{"formula": "orthorhombic MnCoBi", "sg": "Pnma, No. 62", "xc": "PW91", "electronic DOS in a window of about ±0.4 eV centered on the Fermi energy [states/eV per atom]": 0.726, "electron spin polarization in an energy window around EF [%]": -10.60, "highest spin magnetic moment among all atomic sites [μB]": 3.273}
{"formula": "orthorhombic ZrTaGe2", "sg": "Pmm2, No. 25", "case": "-1.6% uniaxial strain along [010]", "xc": "PET-OMAD-S (machine-learned potential)", "strain energy per atom [meV per atom]": 0.025, "uniaxial stress σ (positive in tension) [GPa]": -0.762}
{"formula": "L12 NbCo3", "sg": "Pm-3m, No. 221", "xc": "PBEsol", "lowest zone-center optical phonon frequency (negative if imaginary) [cm-1]": 191.9}
{"formula": "Hf4S7Se", "sg": "P3m1", "xc": "LDA", "conduction-band effective mass [m_e]": 0.49}
{"formula": "tetragonal LaCuOSe", "sg": "P4/nmm, No. 129", "case": "-1% uniaxial strain along [100]", "xc": "PBEsol", "cell volume per atom [Å3/atom]": 17.4, "experiment": "unstrained LaCuOSe (P4/nmm): volume 18.19 Å³/atom (diffraction)"}
{"formula": "cubic Fe", "sg": "Fm-3m, No. 225", "xc": "MACE-MPA-0 (machine-learned potential)", "cell volume per atom [Å3/atom]": 10.3, "experiment": "Fe (Im-3m): volume 11.84 Å³/atom (diffraction)"}
{"formula": "cubic Si5C3", "sg": "P-43m, No. 215", "xc": "PBE", "lowest zone-center optical phonon frequency (negative if imaginary) [cm-1]": 246.1}
{"formula": "trigonal Cu2InAlO4", "sg": "P-3m1, No. 164", "case": "at 4.5 GPa", "xc": "PBE", "a-axis lattice constant [Å]": 3.065, "c [Å]": 11.63, "crystal density [g/cm^3]": 5.843, "mean distance to the closest neighbouring atom [Å]": 1.905, "distance from oxygen to the closest atom in its first coordination shell [Å]": 1.849, "longest O–X distance (X = first-shell neighbor) [Å]": 1.988}
{"formula": "tetragonal Hf3Ti5N8", "sg": "P4mm, No. 99", "xc": "SevenNet-l3i5 (machine-learned potential)", "bulk elastic modulus [GPa]": 250}
{"formula": "rhombohedral Cs6OCl4", "sg": "R-3c, No. 167", "case": "-1.6% uniaxial strain along [11-20]", "xc": "PBEsol", "cell volume per atom [Å3/atom]": 37.1, "experiment": "unstrained Cs6OCl4 (R-3c): volume 38.18 Å³/atom (diffraction)"}
{"formula": "hexagonal VReS4", "sg": "P-6m2, No. 187", "case": "at 2 GPa", "xc": "LDA", "calculated VBM–CBM gap [eV]": 0.00}
{"formula": "cubic FePtPd2", "sg": "Fm-3m, No. 225", "xc": "MACE-MPA-0 (machine-learned potential)", "elastic modulus C11 [GPa]": 142.8, "elastic modulus C12 [GPa]": 207.4, "elastic modulus C44 [GPa]": 93.89}